First-principles data

| compound | space group | system | theory | remark | heat of formation [eV atom⁻¹] | measured |
|---|---|---|---|---|---|---|
| orthorhombic Sr₂HfPbO₆ | Amm2, orthorhombic | - | PW91 | doubtful: it includes the strain energy of another functional's geometry | -2.5 | - |
| orthorhombic TiNiSi₂ | Pmn2₁, orthorhombic | - | MACE-MPA-0 (machine-learned potential) | - | -0.6 | - |
| hexagonal scandium monoarsenide | P6₃/mmc, hexagonal | initial structure: wurtzite | r2SCAN meta-GGA | - | -1.4 | ScAs (Fm-3m): formation enthalpy = -268 kJ/mol (298 K) |
| WMoCu5Ir | Amm2 | - | GGA-PBEsol | - | 0.2 | - |
| monoclinic CdSbS₂Br | C2/m, monoclinic | - | GGA-PBE | - | -0.6 | - |
| orthorhombic ZrVN₂ | Imm2, orthorhombic | - | revPBE | doubtful: it includes the strain energy of another functional's geometry | -1.0 | - |
| LaScInN3 | Imm2 | - | GGA-PBEsol | - | -1.0 | - |
| tetragonal Al₅P₄As | I-4, tetragonal | - | GGA-PBE | doubtful: it includes the strain energy of another functional's geometry | -0.6 | - |
| trigonal HfPtSSe₃ | P3m1, trigonal | - | PET-OMAD-S (machine-learned potential) | doubtful: it includes the strain energy of another functional's geometry | -0.9 | - |
| GeSb2S2Te2 | R3m | - | LAK | doubtful: it includes the strain energy of another functional's geometry | 0.1 | - |
| TaW3S8 | Pmm2 | - | PBE+D3(BJ) | - | -1.0 | - |
| Ga4Al3As7 | R3m | - | PET-OMat-S (machine-learned potential) | - | -0.4 | - |
| hexagonal AgCu₄In | P-6m2, hexagonal | - | MACE-MPA-0 (machine-learned potential) | - | 0.1 | - |
| NiO | R-3m | - | rSCAN | doubtful: it includes the strain energy of another functional's geometry | -1.2 | formation enthalpy = -239.7 kJ/mol (powder, 298 K, experimental value from Kubaschewski's thermochemical tables) |
| magnetite (Fe3O4) | Fd-3m | - | AM05 | doubtful: it includes the strain energy of another functional's geometry | -1.2 | formation enthalpy = -1117 kJ/mol (cubic, 293 K) |
| tetragonal Au₂Mn₂AsSb | P4mm, tetragonal | - | GGA-PBEsol | - | 0.1 | - |